hybrid DFT (HSE06) gives BiCsF4 [#63] a calculated minimum direct band gap of 4.66 eV, a bandgap calculated with spin–orbit coupling (SOC) of 3.63 eV and a calculated min. direct gap (incl. SOC) of 3.63 eV. DFT (r2SCAN) predicts that MnO6OsRb [#149] has a calculated minimum direct band gap of 0.68 eV and a bandgap calculated with spin–orbit coupling (SOC) of 0.52 eV. hybrid DFT (HSE06) gives CrO6Pb3 [#36] a calculated minimum direct band gap of 2.26 eV, a bandgap calculated with spin–orbit coupling (SOC) of 2.24 eV and a calculated min. direct gap (incl. SOC) of 2.25 eV. hybrid DFT (HSE06) gives Ba16O37Re6 [#12] a calculated minimum direct band gap of 2.58 eV, a bandgap calculated with spin–orbit coupling (SOC) of 2.55 eV and a calculated min. direct gap (incl. SOC) of 2.55 eV. GW (G0W0@r²SCAN) gives AsS2 [P-1] a calculated minimum direct band gap of 2.54 eV, a quasiparticle residue at the top of the valence band of 0.74, a QP weight at the CBM of 0.77, a bandgap calculated with spin–orbit coupling (SOC) of 2.41 eV and a calculated min. direct gap (incl. SOC) of 2.53 eV. Experimentally, Si (Cmcm) has a smallest direct gap of 1.51 eV (single crystal, optical absorption) and a band gap of 1.29 eV (powder, optical absorption edge). hybrid DFT (HSE06) predicts that open-framework silicon (Si24) [#63] has a calculated minimum direct band gap of 1.09 eV and a bandgap calculated with spin–orbit coupling (SOC) of 1.02 eV. hybrid DFT (HSE06) gives AgGaGeO4 [#82] a calculated minimum direct band gap of 3.32 eV and a bandgap calculated with spin–orbit coupling (SOC) of 2.86 eV. hybrid DFT (HSE06) gives CaNp4O12 [#12] a calculated minimum direct band gap of 2.54 eV.